DFT results

formula	symmetry	system	method	remark	result	lab value
wurtzite aluminum nitride	P63mc, No. 186	strained +2.25% in shear between [1-100] and [0001]	DFT (PBEsol)	-	strain energy 1.843 meV per atom; τ 2.509 GPa	-
K2SnGeBr6	Pm, No. 6	-	DFT (r2SCAN)	-	avg. 1NN shell distance (Br site) 2.590 angstrom	-
AsTe	Fm-3m, No. 225	(001) plane strained biaxially by -1%	DFT (PBEsol)	-	calculated E_gap 0.00 eV	-
Bi2Sb2Se3Te3	Cm, No. 8	-	PBE+D3(BJ)	-	volume per atom 29.8 Å3/atom	-
delta′-LiAl3	Pm-3m, No. 221	uniaxial ε_[111] = +1.5%, ε_⊥ = 0	CHGNet 0.3.0 (machine-learned potential)	-	softest optical mode frequency at q = 0 (negative if unstable) 135.6 cm⁻¹	-
manganese diboride (MnB2)	P6/mmm, No. 191	(0001) plane strained biaxially by -3%	DFT (PBEsol)	-	volume per atom 7.2 Å3/atom	unstrained MnB2 (P6/mmm): volume = 7.92 Å³/atom (diffraction)
Nb9Ni4Ga	I4/mcm	-	DFT (PBE)	-	calculated E_g sampled on the k-grid (possibly larger than the full-zone gap, set to 0 when less than 0.1 eV) 0.00 eV	-
MgZn2O3	P3m1, No. 156	(0001) plane strained biaxially by +0.75%	rigid-ion Morse (force field)	-	strain energy 0.636 meV per atom; average in-plane normal stress (+ tensile, − compressive) 1.138 GPa	-
GaBi	R-3m	-	DFT (PBE)	-	average DOS within approximately ±0.2 eV of the Fermi level 0.530 states/eV per atom	-
Cd4Hg2SeTe5	P3m1, No. 156	(0001) plane strained biaxially by -2.4%	Stillinger-Weber (force field)	-	strain energy 9.841 meV per atom; average in-plane normal stress (+ tensile, − compressive) -2.012 GPa	-
CuGaBr4	P2/m, No. 10	-	PET-OMAD-S+D3(BJ) (machine-learned potential)	-	softest optical mode frequency at q = 0 (negative if unstable) 30.99 cm⁻¹	-
SnHgSeTe	-	sheet, +1.5% biaxial strain in its plane	DFT (PBEsol)	doubtful	E_vac − E_CBM 4.64 eV	-
tantalum carbide (TaC)	P63/mmc, No. 194	NiAs-type input structure	r2SCAN+rVV10	-	ΔH_f -0.40 eV atom⁻¹	TaC (Fm-3m): formation enthalpy = -143.6 kJ/mol (298 K)
Sb2PCl	P3m1, No. 156	P = 1.5 GPa	PW91	-	calculated E_gap 0.00 eV	-
HfNbN2	P-6m2, No. 187	-	MACE-MPA-0 (machine-learned potential)	-	softest optical mode frequency at q = 0 (negative if unstable) 143.6 cm⁻¹	-
Li4AsH	I41/a, No. 88	-	DFT (PBE)	-	volume per atom 15.1 Å3/atom	-
lanthanum titanium trioxide (LaTiO3)	P-3m1, No. 164	P = 5 GPa	DFT (PBE)	-	net magnetic moment μ 0.20 μ_B/atom	LaTiO3 (phase not stated) at ambient pressure: saturation moment per atom = 0.0014 μB (4.2 K, weak ferromagnet)
InGa3O6	Cm, No. 8	-	DFT (PBEsol)	-	volume per atom 11.5 Å3/atom	-
Mn5Ag3Al5	R3m	-	DFT (PBE)	-	net magnetic moment μ 0.53 μ_B/atom	-
Na4Cl3Br	Pmmm, No. 47	-	DFT (LDA)	-	ΔH_f -1.79 eV atom⁻¹	-
KGeAsCl2	P-6m2	at 4.5 GPa	PW91	-	average DOS within approximately ±0.2 eV of the Fermi level 1.049 states/eV per atom	-
SiO2	P6222	-	DFT (PBE)	-	electron band mass 0.52 mₑ	SiO2 (amorphous): electron mass = 0.5 m_e (film, tunnelling effective mass, thermally grown thin oxide, Fowler-Nordheim tunnelling)
titanium orthosilicate (TiSiO4)	F-43m, No. 216	-	DFT (r2SCAN)	-	K_0 122 GPa	-
Tl2Te5	I4/m, No. 87	-	DFT (PBEsol)	-	elastic stiffness c44 6.12 GPa; longitudinal wave velocity of the polycrystalline aggregate 2.125 km/s	-